First-principles data

| formula | symmetry | case | method | result | lab value |
|---|---|---|---|---|---|
| ZrTe$_{2}$ | - | sheet | PBE | ionization potential (IP) 5.63 eV | - |
| HfTaN2 | P-6m2 | on the lattice of HfMoN2 | r2SCAN+rVV10 | electronic density of states near the Fermi level (within about 0.2 eV) 0.432 states/eV per atom; average v$_{F}$ 3.791 10⁵ m/s | - |
| SnPbSeTe | P4/mmm, tetragonal | ε$_{biax}$ = +1.5% in the (001) plane | MACE-MPA-0 (machine-learned potential) | volume 32.7 A^3/atom | - |
| BiAgSCl$_{2}$ | Cmcm, orthorhombic | - | r2SCAN+D3(BJ) | volume 23.7 A^3/atom | volume 24.02 Å³/atom (diffraction) |